First-principles data

Compound, Symmetry, Theory, V/N [A^3/atom], lab value
magnesium antimonate, "P42/mnm, no. 136", r2SCAN+U+rVV10, 11.1, volume 10.97 Å³/atom (diffraction)
MgSn(AsO4)2, "C2/m, no. 12", DFT-r2SCAN, 12.3, -
Fe2Co5, "C2/m, no. 12", DFT-r2SCAN, 11.2, -
CuSbS3, "R-3, no. 148", HSE06+D3, 19.5, -
HoNiBi, F-43m, DFT-r2SCAN, 21.9, -
LiNbO3-type zinc tin trioxide, "R3c, no. 161", DFT-r2SCAN, 11.2, -
Th2S3, C2/m, r2SCAN+rVV10, 27.1, Th2S3 (Pnma): volume 23.61 Å³/atom (diffraction)
RbPr2Te3, P-3m1, r2SCAN+rVV10, 36.8, -
CaAl2Ge2, "P-3m1, no. 164", DFT-r2SCAN, 21.5, "volume 21.68 Å³/atom (293 K, diffraction)"
Hf2GeSb3, P-4m2, r2SCAN+rVV10, 22.0, -
Bi3ScO6, "R-3, no. 148", DFT-r2SCAN, 15.9, -
La3SbN2, Pmmn, DFT-r2SCAN, 24.6, -
TiHSe, "P-6m2, no. 187", r2SCAN+rVV10, 12.2, -
LiNi2O4, Imma, DFT-HSE06, 9.1, -
YGa24Al7N32, P1, r2SCANh, 11.2, -
BaMgTe2O7, "Ama2, no. 40", HSE06+D3, 13.7, "volume 14.04 Å³/atom (296 K, diffraction)"
CdZnSi2Sb4, "I-4, no. 82", DFT-r2SCAN, 28.9, -
Ba2AlGe2, "Immm, no. 71", DFT-r2SCAN, 30.1, -
tetragonal silicon(IV) sulfide, -, B3LYP, 23.9, volume 21.34 Å³/atom (diffraction)
Zr3Cu4Si6, "I4/mmm, no. 139", DFT-r2SCAN, 14.9, volume 15.17 Å³/atom (diffraction)
Hf2MoAl3, R-3m, DFT-r2SCAN, 17.4, -
Y7CoAl24O48, "C2, no. 5", DFT-r2SCAN, 10.6, -
PbCu3Ni4V16O48, C2, DFT-r2SCAN, 13.3, -
LaMn2Si2, "I4/mmm, no. 139", DFT-r2SCAN, 18.5, volume 17.96 Å³/atom (diffraction)